Simulation summary

| crystal | symmetry | case | theory | remark | result | lab value |
|---|---|---|---|---|---|---|
| TiTaMo4 | Amm2 | - | PET-OMat-S (machine-learned potential) | - | lowest Γ-point phonon frequency excluding acoustic modes (imaginary reported as negative) 123.7 1/cm | - |
| HfZr2Ti2N5 | C2/m | +2% biaxial strain in the (001) plane, other dimensions held | SevenNet-0 (machine-learned potential) | - | elastic strain energy 17.52 meV/atom; average in-plane stress (tensile positive) 11.87 GPa | - |
| Ta2SeS | P-6m2 | - | PET-MAD-S 1.6 (machine-learned potential) | without LO-TO splitting | highest-frequency Γ mode without LO–TO splitting 308 1/cm | - |
| Co3Pd | C2/m | - | optB88-vdW | - | electronic density of states near the Fermi level (within about 0.2 eV) 1.002 states/eV per atom; spin polarization ratio near the Fermi energy -73.53 %; highest spin moment of any atom 1.700 Bohr magnetons | - |
| Ba2TiSnO6 | Pmm2 | +2% biaxial strain in the (001) plane, other dimensions held | rigid-ion Morse (force field) | doubtful | elastic strain energy 11.37 meV/atom; average in-plane stress (tensile positive) 6.406 GPa | - |
| TaS2 | P63/mmc | on the lattice of TaSe2 | PBE+D3(BJ) | - | lowest Γ-point phonon frequency excluding acoustic modes (imaginary reported as negative) 16.54 1/cm | - |
| In2GaAlN4 | P3m1 | P3m1 order with 20% unlike pairs | GFN1-xTB (tight binding) | - | ΔE relative to the P3m1 ordered structure (40% unlike pairs) 2.183 meV/atom | - |
| NaCl-type SnSe | - | +1.5% biaxial strain in the (001) plane | rev-vdW-DF2 | - | mass density 5.837 g/cm^3; average nearest-neighbor distance 3.006 Å; shortest Sn–neighbor distance in the first coordination shell 3.006 Å; d_max from Sn to its first coordination shell 3.058 Å; (001) out-of-plane strain -0.217 % | unstrained SnSe (Pnma): density 6.18 g/cm³ (theoretical (fully dense) density) |
| MoO2Br2 | Cc | +4.5% shear strain between [001] and [010] | PBE | - | calculated electronic band gap 1.07 eV | - |
| W3MoO12 | Pmm2 | -1.5% biaxial strain in the (001) plane | PBEsol | - | d_max from Mo to its first coordination shell 1.872 Å; (001) out-of-plane strain 1.529 % | - |
| TlPbI3 | Cmcm | - | PBEsol | without LO-TO splitting | highest-frequency Γ mode without LO–TO splitting 106 1/cm | - |
| Ba2MnO3F | P4/nmm | - | PBE+U | - | net magnetization 0.57 μB per atom | - |
| Mg4ZnCdO6 | Pm | -1% biaxial strain in the (001) plane | r2SCAN | - | average volume per atom 9.9 Å³ per atom | - |
| SrMnOS | Pmmm | - | PET-OMat-S (machine-learned potential) | - | average volume per atom 21.0 Å³ per atom | - |
| wurtzite HgSe | - | - | PET-OMat-S (machine-learned potential) | - | average volume per atom 30.9 Å³ per atom | HgSe (F-43m): volume 27.98 Å³/atom (diffraction) |
| SrTiN2 | P4/nmm | at 15 GPa | PBEsol | doubtful | orientationally averaged electronic relative permittivity εr,∞ 11.76; directionally averaged long-wavelength refractive index 3.429 | - |
| VWC2 | P-6m2 | - | PBE | - | average volume per atom 11.5 Å³ per atom | - |
| PtNi3Al4 | P4/mmm | +2.4% biaxial strain in the (001) plane | MACE-MPA-0 (machine-learned potential) | - | average volume per atom 12.8 Å³ per atom | - |
| NiCuAl3 | P3m1 | - | PET-OMat-S (machine-learned potential) | - | bulk modulus K 120 GPa | - |
| Ti4C2Ge | R3m | - | rev-vdW-DF2 | - | mass density 4.627 g/cm^3; average nearest-neighbor distance 2.221 Å; a 3.182 Å; c 35.37 Å; mean first-shell distance at the Ti site 2.260 Å | - |
| Ag3Zn3CdSn | Pmm2 | +1.6% biaxial strain in the (100) plane, other dimensions held | PBEsol | - | average nearest-neighbor distance 2.758 Å; shortest Sn–neighbor distance in the first coordination shell 3.051 Å; d_max from Sn to its first coordination shell 3.401 Å | - |
| Pb3GeSn2 | Imm2 | - | MACE-MPA-0 (machine-learned potential) | - | formation energy from the elements 0.22 eV atom⁻¹ | - |
| Cu2ZnSnSe4 | Pmm2 | - | r2SCAN | - | average volume per atom 23.2 Å³ per atom | Cu2ZnSnSe4 (I-42m): volume 22.93 Å³/atom (diffraction) |
| KLiTa2O6 | R32 | - | PBEsol | doubtful | c 13.76 Å | - |